CsCl-type RuZr
functional: DFT (PBEsol)
remark: without LO-TO splitting
highest Γ-point phonon frequency: 189 cm⁻¹

CsCl-type RhIn (Pm-3m)
functional: r2SCAN meta-GGA
remark: without LO-TO splitting
highest Γ-point phonon frequency: 175 cm⁻¹

tetragonal NaAgMgSiTe₄ (I4̄)
functional: DFT (PBEsol)
remark: without LO-TO splitting
highest Γ-point phonon frequency: 349 cm⁻¹

Nb3Al2 (P4/mbm)
functional: DFT (PBEsol)
remark: without LO-TO splitting
highest Γ-point phonon frequency: 476 cm⁻¹

Cs2TiCl6 (Fm-3m)
functional: r2SCAN meta-GGA
remark: without LO-TO splitting
highest Γ-point phonon frequency: 327 cm⁻¹

trigonal Zr₂PdPt₃Al₂ (P3m1)
functional: DFT (PBEsol)
remark: without LO-TO splitting
highest Γ-point phonon frequency: 335 cm⁻¹

monoclinic P₂SSe₂ (C2/m), on the lattice of As2SSe2
functional: rVV10
remark: without LO-TO splitting
highest Γ-point phonon frequency: 445 cm⁻¹

rhombohedral RbBrF₂ (R3̄m), -2.25% biaxial strain in the (0001) plane, other dimensions held
functional: r2SCAN+D3(BJ)
remark: without LO-TO splitting
highest Γ-point phonon frequency: 468 cm⁻¹

tetragonal Zr₂Ti₂PbP (I4mm)
functional: r2SCAN meta-GGA
remark: without LO-TO splitting
highest Γ-point phonon frequency: 330 cm⁻¹

orthorhombic Hg₄SSe₂Te (Pmm2)
functional: DFT (PBEsol)
remark: without LO-TO splitting
highest Γ-point phonon frequency: 223 cm⁻¹

Ta2NbAsB2 (Amm2)
functional: HSE06 hybrid DFT
remark: doubtful: this method may have relaxed the cell to another structure than the given one; without LO-TO splitting
highest Γ-point phonon frequency: 593 cm⁻¹

zinc-blende GaAs (F4̄3m), +3.6% uniaxial strain along [111]
functional: SG4
remark: without LO-TO splitting
highest Γ-point phonon frequency: 261 cm⁻¹
experiment: unstrained GaAs (F-43m): highest zone-centre phonon 268.2 cm⁻¹ (far-infrared ellipsometry)

tetragonal VCuAl₂ (P4/mmm)
functional: PET-MAD-S 1.6 (machine-learned potential)
remark: without LO-TO splitting
highest Γ-point phonon frequency: 394 cm⁻¹

orthorhombic Ti₅Pd (Cmmm)
functional: MACE-MPA-0 (machine-learned potential)
remark: without LO-TO splitting
highest Γ-point phonon frequency: 212 cm⁻¹

orthorhombic AuSnSb₂ (Cmmm)
functional: HSE06 hybrid DFT
remark: without LO-TO splitting
highest Γ-point phonon frequency: 136 cm⁻¹

rock-salt BaO (Fm3̄m)
functional: DFT (PBEsol)
remark: without LO-TO splitting
highest Γ-point phonon frequency: 78 cm⁻¹
experiment: highest zone-centre phonon 146 cm⁻¹ (infrared TO mode)

tetragonal TiPtCu (P4/nmm)
functional: HSE06 hybrid DFT
remark: without LO-TO splitting
highest Γ-point phonon frequency: 285 cm⁻¹

orthorhombic InGa₂AlSb₄ (Amm2), -2% biaxial strain in the (100) plane
functional: MACE-MPA-0 (machine-learned potential)
remark: without LO-TO splitting
highest Γ-point phonon frequency: 293 cm⁻¹

rhombohedral Rb₅CuSbAs (R3m)
functional: rev-vdW-DF2
remark: without LO-TO splitting
highest Γ-point phonon frequency: 251 cm⁻¹

CsIO3 (R3m)
functional: r2SCAN meta-GGA
remark: without LO-TO splitting
highest Γ-point phonon frequency: 772 cm⁻¹

Cd3ZnTe4 (Amm2)
functional: PBE0-1/3
remark: without LO-TO splitting
highest Γ-point phonon frequency: 162 cm⁻¹

Cu3O (P6322)
functional: HSE06 hybrid DFT
remark: without LO-TO splitting
highest Γ-point phonon frequency: 380 cm⁻¹

hexagonal SrPd₂Ga₃ (P6/mmm)
functional: PET-OMat-S (machine-learned potential)
remark: without LO-TO splitting
highest Γ-point phonon frequency: 212 cm⁻¹

tetragonal RhPdCu₆ (P4/mmm)
functional: DFT (PBEsol)
remark: without LO-TO splitting
highest Γ-point phonon frequency: 255 cm⁻¹

hexagonal Ni₂Ge (P6₃/mmc), +1% biaxial strain in the (11-20) plane
functional: PET-OMat-S (machine-learned potential)
remark: without LO-TO splitting
highest Γ-point phonon frequency: 294 cm⁻¹

Co2B (I4/mcm)
functional: r2SCAN meta-GGA
remark: without LO-TO splitting
highest Γ-point phonon frequency: 529 cm⁻¹

K2CdSnS4 (C2), -0.8% uniaxial strain along [010]
functional: r2SCAN meta-GGA
remark: without LO-TO splitting
highest Γ-point phonon frequency: 351 cm⁻¹

monoclinic Tl₂LiAgThO₄ (Cm)
functional: MACE-MPA-0 (machine-learned potential)
remark: without LO-TO splitting
highest Γ-point phonon frequency: 722 cm⁻¹

MoAs2 (P-6m2)
functional: HSE06 hybrid DFT
remark: without LO-TO splitting
highest Γ-point phonon frequency: 333 cm⁻¹

tetragonal SrZn₂P (I4̄m2)
functional: PET-OMat-S (machine-learned potential)
remark: without LO-TO splitting
highest Γ-point phonon frequency: 248 cm⁻¹

tetragonal TaMo₂ (P4/mmm)
functional: EAM (force field)
remark: without LO-TO splitting
highest Γ-point phonon frequency: 219 cm⁻¹

tetragonal La₅AuS₈ (I4̄)
functional: DFT (PBEsol)
remark: without LO-TO splitting
highest Γ-point phonon frequency: 284 cm⁻¹